PBE predicts that LaThRu4 (P-3m1) has a V/N of 18.9 A^3/atom.

r2SCAN gives NaRu6P4 (P-6m2) a V/N of 13.7 A^3/atom.

r2SCAN+rVV10 gives S2Sb2Te (Pnma, orthorhombic) a V/N of 27.6 A^3/atom.

r2SCAN gives Cu2HgP2Y (P-3m1, trigonal) a V/N of 18.4 A^3/atom.

r2SCAN+rVV10 gives LiOsP (P4/nmm, tetragonal) a V/N of 15.1 A^3/atom.

r2SCANh gives manganosite (MnO) a V/N of 10.8 A^3/atom. In the lab, MnO (Fm-3m) shows a volume of 11.02 Å³/atom (diffraction).

r2SCAN+rVV10 gives LaNiSb2 (P4/nmm, tetragonal) a V/N of 24.3 A^3/atom.

r2SCAN predicts that K3O4V (Pnma, orthorhombic) has a V/N of 18.1 A^3/atom. In experiments on K3O4V (I-42m), the volume is 17.82 Å³/atom (diffraction).

PBE predicts that BaIr (P63/mmc) has a V/N of 30.7 A^3/atom.

r2SCAN gives orthorhombic CaO3Sn a V/N of 12.4 A^3/atom. Experiment gives it a volume of 12.42 Å³/atom (diffraction).

r2SCAN+rVV10 gives Hf2N2Po (P-3m1, trigonal) a V/N of 16.8 A^3/atom.

HSE06+D3 predicts that CsO3Sb (R-3, rhombohedral) has a V/N of 18.1 A^3/atom.

r2SCAN+rVV10 gives CdI2O6 (Fdd2, orthorhombic) a V/N of 14.8 A^3/atom. Experimentally, CdI2O6 (P212121) has a volume of 15.86 Å³/atom (diffraction).

r2SCAN predicts that As2CuY (P4/nmm, tetragonal) has a V/N of 18.7 A^3/atom. When it is measured, the volume is 18.67 Å³/atom (293 K, diffraction).

r2SCAN+rVV10 gives chalcopyrite MgSiP2 (I-42d) a V/N of 20.7 A^3/atom. Experimentally, it has a volume of 20.65 Å³/atom (diffraction).

r2SCAN predicts that GeRhZr (Pnma, orthorhombic) has a V/N of 16.7 A^3/atom.